CsMoTeO₆ [C2, monoclinic] by r2SCAN -> mass density 5.13 g/cm3, formation energy with respect to competing phases 22 meV per atom, atomisation energy per atom 4.62 eV atom⁻¹
LiGe₂N₃ [Cmc2₁, orthorhombic] by HSE06 -> computed smallest valence-to-conduction band separation at the same k-point 4.38 eV; vs experiment: band gap 4.16 eV
HfO2: polar orthorhombic HfO2 with 1 N added and 3 O removed, in charge state −1, structure 35018b by our DFT code (PBEsol) -> ΔE vs. initial structure -0.28 eV
MgInAlO₄ [P2/m, monoclinic] by r²SCAN+rVV10 -> mass density 4.95 g/cm3, atomisation energy per atom 5.54 eV atom⁻¹
Zr₂Ir [I4/mmm, tetragonal] by PBE -> mass density 10.66 g/cm3, formation energy with respect to competing phases 68 meV per atom, atomisation energy per atom 7.19 eV atom⁻¹, N(EF) 0.77 per eV per atom
Zr2OsPdAs2 [P21/m] by PBEsol -> E_form -0.87 eV atom⁻¹
Nb₂WO₆(SeO₄)₂ [C2, monoclinic] by HSE06+D3 -> computed VBM–CBM gap 4.30 eV
20 µm of 2H-BP, doped to 4e15 cm⁻³ by VASP (PBE) -> electrical breakdown voltage 505 V, impact ionisation threshold for holes 3.14 eV
RuSi₄P₄(101) slab [P1, triclinic] by HSE06, with the vacuum from r²SCAN+rVV10 -> IP (HSE06) 5.92 eV, HSE06 electron affinity 3.69 eV
Mg₃V₅B₁₂ [Pmm2, orthorhombic] by r2SCAN -> E_form -0.49 eV atom⁻¹
cation-first In₂PAs/AlGa₃AsSb₃ interface with AlGa₃AsSb₃ under +0% strain by PBEsol -> magnitude of ε_barrier 0.436 %
TlNbF6 [R-3] by r2SCAN -> volume per atom 16.2 A^3/atom
LiSiBO₄ [R3, rhombohedral] by r2SCAN -> computed VBM–CBM gap 6.97 eV
Ca2Cu [I4/mmm] by r2SCAN -> volume per atom 28.4 A^3/atom
CsBe₂AlS₄ [Ima2, orthorhombic] by r²SCAN+rVV10 -> volume per atom 24.9 A^3/atom
Ag(100)|NiO|NiO|NiO at −1.3% strain by VASP (PBE+U) -> work function 3.54 eV, ΔE_ord 63.0 meV, work of separation (WoS) 0.437 J m⁻²
CuAlTe₂(110) slab [I4̄2d, tetragonal] by r²SCAN+rVV10 -> ionisation energy I at the semilocal level 4.99 eV, electron affinity χ from a semilocal functional 3.31 eV
CuI containing 10^15.1 Li atoms/cm³, grown at 200 °C and anion richness 1 (0 = anion-poor, 1 = anion-rich) by HSE (33% exact exchange) with PBEsol spin-orbit shift -> acceptor transition level relative to the VBM 0.150 eV
ZrCu2P2 [P-3m1] by r2SCAN -> mass density 6.04 g/cm3, formation energy with respect to competing phases -79 meV per atom, atomisation energy per atom 4.83 eV atom⁻¹, N(EF) 0.11 per eV per atom
LaEuRu₆B₄ [Pmmm, orthorhombic] by r2SCAN (remark: the magnetic order is undecided) -> net magnetization 0.45 Bohr magnetons per atom
Ce₂ThO₆ [I4/mmm, tetragonal] by r2SCAN -> mass density 8.12 g/cm3, formation energy with respect to competing phases 8 meV per atom, atomisation energy per atom 7.31 eV atom⁻¹
Nb₃Ru₂CuSn₃ [Cc, monoclinic] by HSE06 -> computed smallest valence-to-conduction band separation at the same k-point 0.95 eV
Li₂Er₈H₈S₉ [R3m, rhombohedral] by HSE06 (remark: 4f levels left out) -> computed VBM–CBM gap 2.42 eV
CeTh2O6 [P-3m1] by r2SCAN -> computed VBM–CBM gap 2.21 eV